| Compound | Symmetry | System | Theory | Remark | Result | lab value |
|---|---|---|---|---|---|---|
| L21 NbRu2Al | - | - | PET-OMAD-S (machine-learned potential) | - | volume per atom 14.3 Å^3/atom | volume 14.43 Å³/atom (diffraction) |
| elemental silver | - | -3% biaxial strain in the (001) plane | PBEsol | - | crystallographic density Dx 10.94 g/cc; mean nearest-neighbour distance 2.780 angstrom; min. Ag–1NN distance 2.780 angstrom; first-shell Ag bond distance (max.) 2.890 angstrom; out-of-plane strain ε⊥ for the (001) orientation 4.543 % | unstrained Ag (cubic, Fm-3m): density 10.49 g/cm³ |
| rock-salt calcium sulphide | - | -2% uniaxial strain along [001] | WC | doubtful | effective mass of electrons 0.40 mₑ | - |
| cubic HfNiGe | F-43m, no. 216 | - | PBEsol | - | formation enthalpy -0.81 eV per atom | - |
| rhombohedral TlYS2 | R-3m, no. 166 | - | PBEsol | - | stiffness matrix element C33 90.38 GPa; stiffness matrix element C44 31.14 GPa; Poisson's ratio (Hill) 0.260; polycrystalline longitudinal sound velocity 3.913 km/s; polycrystalline transverse sound velocity 2.228 km/s; ΘD (elastic) 252.0 K | - |
| AuIn2 | Fm-3m | +3% biaxial strain in the (111) plane | r2SCAN | without LO-TO splitting | highest optical phonon frequency at Γ 120 cm^-1 | - |
| GaBP2 | R3m | - | PET-OMAD-S (machine-learned potential) | - | Voigt–Reuss–Hill shear modulus 64.82 GPa; aggregate Young's modulus Y (VRH) 162.2 GPa; stiffness matrix element C11 190.5 GPa; stiffness matrix element C12 60.87 GPa; stiffness matrix element C13 56.84 GPa; stiffness matrix element C33 253.2 GPa | - |
| graphite (carbon) | P6_3/mmc, no. 194 | +1% biaxial strain in the (0001) plane, other dimensions held | rev-vdW-DF2 | - | E_strained − E_unstrained 6.072 meV/atom; average in-plane stress (tensile positive) 11.94 GPa | - |